HSE06+D3 gives ottemannite Sn2S3 (Pnma) a V/N of 22.3 Å³/atom. As measured, it has a volume of 23.34 Å³/atom (diffraction).
Meep, on r2SCAN predicts that the Ba-Pd-Cd compound BaPd₂Cd₉ (I4₁/amd) has a WGP extinction ratio at 365 nm of 21.5 dB and a wire-grid polarizer transmittance at 365 nm of 67 %.
HSE06 predicts that wurtzite MgSe (P63mc) has a calculated energy band gap of 3.69 eV. As measured, MgSe (zinc blende, F-43m) has a band gap of 4.05 eV (300 K).
r2SCAN+rVV10 predicts that Cu2CdSiTe2Se2 (C2) has an E_f of -0.32 eV/atom.